First-principles data

compound & symmetry & system & method & remark & result & expt. \\
\hline
CuNiBi2In8 & I4/mmm, No. 139 & - & optPBE-vdW & - & formation enthalpy 0.02 eV/atom & - \\
MoPt2-type VPt2 & - & -1% (001) biaxial strain & mBEEF & - & average volume per atom 13.8 Å3/atom & unstrained VPt2 (Immm): volume = 14.39 Å³/atom (diffraction) \\
sulphur (S) & Cmcm, No. 63 & pressurized to 2 GPa & HSE06+D3 & - & lattice parameter a 9.259 Å; lattice parameter b 5.045 Å; c 3.783 Å; ρ_calc 2.410 g cm⁻³; avg. NN distance r_NN 1.858 Å; shortest S–neighbor distance in the first coordination shell 1.858 Å & S (rhombic α, Fddd) at ambient pressure: density = 2.07 g/cm³ (293 K) \\
GeAs2Te4 & R-3m, No. 166 & -1.2% [1-100] uniaxial strain & r²SCAN+rVV10+SOC & - & calculated E_g 0.18 eV & - \\
Pd3AgCu2 & P-3m1, No. 164 & applied [11-20]–[0001] shear of +2.4% & DFT (PBEsol) & - & electronic density of states near the Fermi level (within about 0.2 eV) 0.485 states/eV per atom; strain energy 1.319 meV/atom; tangential stress 1.274 GPa & - \\
Ba2SrTi3O9 & P3m1, No. 156 & - & OFR2 & doubtful & hole effective mass m_h* harmonically averaged over directions 1.195 m_e & - \\
Ti3B2 & P4/mbm, No. 127 & - & r2SCAN meta-GGA & - & formation enthalpy -0.63 eV/atom & - \\
L12 TiIr3 & Pm-3m, No. 221 & under biaxial strain of +2% in the (001) plane, other dimensions fixed & HSE06 hybrid DFT & - & lowest zone-center optical phonon frequency (negative if imaginary) 118.8 cm-1 & - \\
SrLa2Te2F4 & I4/mmm, No. 139 & - & evGW0@PBEsol & - & calculated E_g 2.11 eV & - \\
BeZn2STe2 & P63mc & - & DFT (PBEsol) & - & average volume per atom 23.0 Å3/atom & - \\
Cd2Sn2SeTe3 & R3m & - & MACE-MPA-0 (machine-learned potential) & without LO-TO splitting & ω_max(Γ) 133 cm-1 & - \\
AlBN2 & P-4m2, No. 115 & under biaxial strain of +2% in the (001) plane, other dimensions fixed & rSCAN & - & strain energy 11.82 meV/atom; mean in-plane stress (negative in compression) 11.93 GPa & - \\
Ba4Tl3InBi4 & Cm, No. 8 & - & r²SCAN+D4 & doubtful & one-third of the trace of the high-frequency dielectric tensor 14.12; static refractive index n(0) averaged over directions 3.757 & - \\
CsRbPdH4 & Pmmm, No. 47 & - & SevenNet-l3i5 (machine-learned potential) & - & shear modulus (VRH average) 7.14 GPa; VRH-averaged elastic modulus E 18.32 GPa; ν (Hill average) 0.282; polycrystalline P-wave velocity 2.694 km/s; transverse sound velocity v_t of the polycrystalline aggregate 1.484 km/s; Debye temperature from elastic constants 170.6 K & - \\
scandium tantalate (ScTaO4) & Cmmm, No. 65 & - & SG4 & - & transverse sound velocity v_t of the polycrystalline aggregate 3.736 km/s; Debye temperature from elastic constants 544.8 K & - \\
YScSi & I4/mmm, No. 139 & - & MACE-MPA-0 (machine-learned potential) & - & lowest zone-center optical phonon frequency (negative if imaginary) 106.1 cm-1 & - \\
Y5In & P4/mmm, No. 123 & - & SevenNet-0 (machine-learned potential) & - & max. Γ phonon freq. (computed cell) 116.3 cm-1 & - \\
MgCd3S4 & P-43m, No. 215 & - & r2SCAN meta-GGA & - & ρ_calc 4.121 g cm⁻³; avg. NN distance r_NN 2.489 Å; lattice parameter a 5.822 Å; average distance between Mg and its 4 nearest neighbours 2.456 Å; average distance between Cd and its 4 nearest neighbours 2.544 Å & - \\
Ta2MoIr & Fm-3m & on the lattice of Ta2NbIr & rVV10 & - & lowest zone-center optical phonon frequency (negative if imaginary) 123.4 cm-1 & - \\
Zr2VRh & P4/mmm, No. 123 & - & rSCAN & - & electronic density of states near the Fermi level (within about 0.2 eV) 1.099 states/eV per atom; average v_F 3.162 10⁵ m/s & - \\
SrZnO2 & P3121 & - & HSE06 hybrid DFT & - & calculated E_g 3.86 eV & SrZnO2 (Pnma): band gap = 3.95 eV (nanostructure, optical absorption edge) \\
MoVSe4 & P-6m2, No. 187 & - & r²SCAN+rVV10 & - & lowest zone-center optical phonon frequency (negative if imaginary) 24.34 cm-1 & - \\
NbSiAs & P4/nmm & -3% biaxial strain in the (110) plane & MACE-MPA-0 (machine-learned potential) & - & strain energy 39.82 meV/atom; mean in-plane stress (negative in compression) -13.53 GPa & - \\
CsPbInCl6 & P312, No. 149 & - & HSE06 hybrid DFT & - & average volume per atom 37.8 Å3/atom & - \\